Crystal & Symmetry & System & Functional & Remark & Result & experimental value \\
\hline
CsRb3Ir4Ta4O24 & Pmm2 & - & r2SCAN meta-GGA & - & ΔH$_f$ -1.91 eV/atom & - \\
rhombohedral ZnCdGe$_2$O$_6$ & R3 & - & HSE06 hybrid DFT & - & ΔH$_f$ -1.46 eV/atom & - \\
monoclinic Al$_2$CoCu$_3$O$_6$ & C2/m & (010) surface, nonmagnetic calculation & r2SCAN meta-GGA & may be polar & E$_{surf}$ 1.66 J/m² & - \\
tetragonal Cu$_4$TlS$_3$ & P4/mmm & - & r2SCAN meta-GGA & - & bulk modulus B$_0$ 56 GPa & - \\
trigonal MgSi$_7$C$_7$ & P3m1 & - & r2SCAN meta-GGA & - & net spin moment 0.00 μB/atom & - \\
orthorhombic W$_2$SrO$_6$ & Pbcn & - & r2SCAN+U & - & theoretical density 7.75 g/cm^3; E$_{hull}$ (compound itself excluded from the hull) 64 meV atom⁻¹ & - \\
Ag2TaNbO6 & R3 & - & r2SCAN with independent particles and HSE06's gap, at long wavelengths & - & static birefringence Δn (IPA) 0.058; n(0) (IPA) 2.30 & - \\
chalcopyrite BeSiN2 & I-42d & temperature: 300, grain: 2 & Boltzmann equation in r2SCAN & - & directionally averaged lattice thermal conductivity κ$_L$ at 300 K from the r2SCAN phonon BTE 179.11 W/(m K); lowest principal lattice thermal conductivity at 300 K from the phonon Boltzmann equation with r2SCAN force constants 166.27 W/(m K); lattice thermal conductivity anisotropy ratio κ$_{max}$/κ$_{min}$ at 300 K (BTE, r2SCAN) 1.23; mean fractional phonon linewidth at T = 300 K from r²SCAN Boltzmann transport calculations 0.15 %; off-diagonal fraction κ$_{OD}$/κ$_L$ at 300 K (BTE, r2SCAN) 0.35 %; average lattice thermal conductivity at 300 K for a grain size of 2 nm (BTE, r2SCAN) 4.36 W/(m K) & - \\
monoclinic In$_{10}$Tl$_2$Ge$_3$Te$_{19}$ & C2 & - & r2SCAN+rVV10 & - & V/N 35.1 Å^3/atom & - \\
Hf2(BO4)(PO4) & I-4m2 & temperature: 300 & r2SCAN meta-GGA & - & lattice thermal conductivity along the most conductive direction at 300 K (BTE, r2SCAN) 20.79 W/(m K); direction-averaged phonon thermal conductivity of the isotopically pure crystal at 300 K from the Boltzmann transport equation with r2SCAN 18.37 W/(m K); four-phonon contribution to the total scattering rate of heat-carrying phonons at 300 K (BTE, r2SCAN) 3.8 %; thermal-conductivity-weighted median phonon mean free path at 300 K from r2SCAN BTE calculations 94.6 nm; r2SCAN-BTE κ$_l$ ∥ a at 300 K 17.00 W/(m K); r2SCAN lattice thermal conductivity κ$_L$ in the b direction at 300 K from the phonon Boltzmann equation 17.00 W/(m K) & - \\
trigonal BiPtIrBa$_6$ & P312 & - & r2SCAN+rVV10 & - & V/N 49.8 Å^3/atom & - \\
cubic CaO$_2$ & Pa$\bar{3}$ & gap: G0W0 & the Bethe-Salpeter equation (on r2SCAN's bands, from G0W0's gap) & - & calculated lowest dipole-allowed excitonic transition energy (using the G_0W_0 gap) 4.56 eV & - \\
orthorhombic CdAsP & I2$_1$2$_1$2$_1$ & temperature: 300 & Boltzmann equation in PET-MAD, on a structure that the potential relaxed and DFT didn't & - & proportion of lattice thermal conductivity due to interband phonon tunnelling at 300 K (Boltzmann transport, machine-learned interatomic potential) 2.01 %; four-phonon scattering fraction for heat-carrying phonons at 300 K (BTE, MLIP) 7.5 %; mean free path above which phonons carry half of the heat at 300 K (Boltzmann transport, machine-learned potential) 49.1 nm; aa component of the lattice thermal conductivity tensor at 300 K (phonon Boltzmann equation, ML interatomic potential) 2.72 W/(m K); lattice contribution to the thermal conductivity along b at 300 K (Boltzmann transport, ML interatomic potential) 3.17 W/(m K); lattice thermal conductivity κ$_L$ in the c direction at 300 K from the phonon BTE with a machine learning interatomic potential 4.85 W/(m K) & - \\
monoclinic Sn$_4$AlInK$_2$ & Cc & temperature: 300 & Boltzmann equation in r2SCAN+rVV10 & - & directionally averaged lattice thermal conductivity κ$_L$ at 300 K from the r2SCAN phonon BTE 1.11 W/(m K); lowest principal lattice thermal conductivity at 300 K from the phonon Boltzmann equation with r2SCAN force constants 1.04 W/(m K); lattice thermal conductivity anisotropy ratio κ$_{max}$/κ$_{min}$ at 300 K (BTE, r2SCAN) 1.18; mean fractional phonon linewidth at T = 300 K from r²SCAN Boltzmann transport calculations 2.81 %; off-diagonal fraction κ$_{OD}$/κ$_L$ at 300 K (BTE, r2SCAN) 12.77 % & - \\
trigonal V$_2$AgKTe$_2$O$_{12}$ & P$\bar{3}$ & - & HSE06 hybrid DFT & - & κ$_{lat}$ (a axis, 300 K, HSE06 BTE) 1.87 W/(m K); phononic thermal conductivity κ$_{ph}$ parallel to the crystallographic b axis at 300 K from the BTE at the HSE06 level 1.87 W/(m K); phonon thermal conductivity along c at 300 K from Boltzmann transport calculations with the HSE06 hybrid functional 0.43 W/(m K); Λ at κ$_{cum}$/κ$_L$ = 0.5 (HSE06 phonon BTE, 300 K) 3.8 nm; average isotopically pure lattice thermal conductivity at 300 K (BTE, HSE06) 1.39 W/(m K); Γ$_{4ph}$/Γ$_{total}$ of heat-carrying modes (300 K, BTE, HSE06) 11.3 % & - \\
trigonal WO$_2$F & P3$_1$21 & - & r2SCAN meta-GGA & - & net spin moment 0.00 μB/atom & - \\
monoclinic Lu$_6$C$_2$O$_2$N & C2/m & - & r2SCAN meta-GGA & - & modulus of rigidity (G) 101 GPa; elastic modulus (E) 242 GPa & - \\
tetragonal ZnLa$_2$BaS$_5$ & I4/mcm & - & r2SCAN meta-GGA & - & V/N 24.3 Å^3/atom & volume = 24.20 Å³/atom (diffraction) \\
monoclinic Mg$_2$Zr$_2$TeO$_{12}$B$_2$ & C2 & - & HSE06 hybrid DFT & - & calculated direct band gap 5.40 eV; calculated band gap with SOC 5.17 eV & - \\
Ni4Be3Si2 & R-3m & - & DFT (PBEsol) & - & net spin moment 0.00 μB/atom & - \\
LaAsO4 & I41/amd & temperature: 300 & Boltzmann equation in PET-MAD, on a structure that the potential relaxed and DFT didn't & - & proportion of lattice thermal conductivity due to interband phonon tunnelling at 300 K (Boltzmann transport, machine-learned interatomic potential) 3.83 %; four-phonon scattering fraction for heat-carrying phonons at 300 K (BTE, MLIP) 6.2 %; mean free path above which phonons carry half of the heat at 300 K (Boltzmann transport, machine-learned potential) 32.4 nm; aa component of the lattice thermal conductivity tensor at 300 K (phonon Boltzmann equation, ML interatomic potential) 7.18 W/(m K); lattice contribution to the thermal conductivity along b at 300 K (Boltzmann transport, ML interatomic potential) 7.18 W/(m K); lattice thermal conductivity κ$_L$ in the c direction at 300 K from the phonon BTE with a machine learning interatomic potential 11.59 W/(m K) & - \\
trigonal Hf$_4$CN$_3$ & P3m1 & start: r²SCAN & G0W0@r2SCAN & - & excited-electron lifetime at 2 eV from one-shot GW 10.3 fs; G0W0 electron inelastic mean free path at 2 eV 5.2 nm; G0W0 hole lifetime at 2 eV 10.9 fs; G0W0 hole inelastic mean free path at 2 eV 4.2 nm; G0W0 electron inelastic mean free path at 5 eV 1.2 nm & - \\
K2NiO2 & Immm & - & r2SCAN+U & - & modulus of rigidity (G) 33 GPa; elastic modulus (E) 86 GPa & - \\
orthorhombic ZnSiAs$_2$ & I2$_1$2$_1$2$_1$ & - & G0W0@r2SCAN (with r2SCAN's spin-orbit coupling added) & - & calculated E$_g$^dir (G0W0+SOC) 1.80 eV; calculated G₀W₀+SOC gap difference E$_g$(direct) − E$_g$(fundamental) 0.07 eV & - \\